Simulation summary

- Al2GaBAs4 (R3m): GFN1-xTB (tight binding) (remark: without LO-TO splitting) highest optical phonon frequency at Γ 565 cm⁻¹
- RhFe2Ta (I4/mmm): PBEsol (remark: without LO-TO splitting) highest optical phonon frequency at Γ 277 cm⁻¹
- ZrCuGa (F-43m): vdW-DF-cx (remark: without LO-TO splitting) highest optical phonon frequency at Γ 241 cm⁻¹
- wurtzite BeSe (P6_3mc): rev-vdW-DF2 (remark: without LO-TO splitting) highest optical phonon frequency at Γ 554 cm⁻¹ [measured: BeSe (F-43m): highest zone-centre phonon 501 cm⁻¹ (film, Raman scattering)]
- Al2Ga3N5 (Imm2): r2SCAN (remark: without LO-TO splitting) highest optical phonon frequency at Γ 765 cm⁻¹
- LaAuGa6 (P4/mmm), at 20 GPa: PBEsol (remark: without LO-TO splitting) highest optical phonon frequency at Γ 327 cm⁻¹
- W3Te4 (P63/m): r2SCAN (remark: without LO-TO splitting) highest optical phonon frequency at Γ 206 cm⁻¹
- Hf3CB2 (I4/mmm): PBEsol (remark: without LO-TO splitting) highest optical phonon frequency at Γ 570 cm⁻¹
- Ca2C (Fm-3m): r2SCAN (remark: without LO-TO splitting) highest optical phonon frequency at Γ 269 cm⁻¹
- AlGa3As4 (P3m1): HSE06 (remark: without LO-TO splitting) highest optical phonon frequency at Γ 374 cm⁻¹
- Cu2CdGeS2Se2 (Fmm2), -2.4% biaxial strain in the (001) plane: CAM-B3LYP (remark: without LO-TO splitting) highest optical phonon frequency at Γ 377 cm⁻¹
- Al2Be2Si2P5N (P1): PBEsol (remark: without LO-TO splitting) highest optical phonon frequency at Γ 684 cm⁻¹
- Al2CO (I-42d), uniaxial strain ε = +2% along [100]: r2SCAN (remark: without LO-TO splitting) highest optical phonon frequency at Γ 824 cm⁻¹
- ZnPd4La (Cmmm): HSE06 (remark: without LO-TO splitting) highest optical phonon frequency at Γ 245 cm⁻¹
- Bi4AlIn3 (R3m): PET-OMAD-S (machine-learned potential) (remark: without LO-TO splitting) highest optical phonon frequency at Γ 267 cm⁻¹
- Sn5SSe4 (I4/mmm): PBEsol (remark: without LO-TO splitting) highest optical phonon frequency at Γ 173 cm⁻¹